formula & space group & system & functional & volume [Å³ per atom] & experiment \\
\hline
PdMg3 & Pm-3m & - & PET-OMat-S (machine-learned potential) & 18.6 & PdMg3 (P63cm): volume 19.39 Å³/atom (293 K, diffraction) \\
Zr2Si3C5 & P3m1 & - & r²SCAN & 12.7 & - \\
rhombohedral AlIn$_5$N$_6$ & R3 & - & GFN1-xTB (tight binding) & 16.5 & - \\
Pt & Fm-3m & - & GFN1-xTB (tight binding) & 17.3 & volume 15.08 Å³/atom (diffraction) \\
spinel zinc gallium oxide & - & - & GFN1-xTB (tight binding) & 11.7 & - \\
trigonal C$_5$Ge$_3$Nb$_2$Si$_6$ & P3m1 & - & rev-vdW-DF2 & 14.2 & - \\
orthorhombic O$_4$TaTi & Cmmm & - & RPBE & 11.7 & - \\
rhombohedral GeSeSnTe & R3m & +1.5% biaxial strain in the (0001) plane & GGA-PBEsol & 26.7 & - \\
Sn2GeSi & R3m & - & GGA-PBEsol & 27.7 & - \\
monoclinic CrPS$_4$ (chromium phosphorus tetrasulfide) & C2/m & -0.75% biaxial strain in the (001) plane & DFT-LDA & 18.6 & unstrained CrPS4 (C2): volume 20.16 Å³/atom (diffraction) \\
B20 CoSi & P213 & +0.8% biaxial strain in the (111) plane & GGA-PBEsol & 10.7 & - \\
orthorhombic GeMoSi$_7$W$_3$ & Imm2 & - & GGA-PBEsol & 13.6 & - \\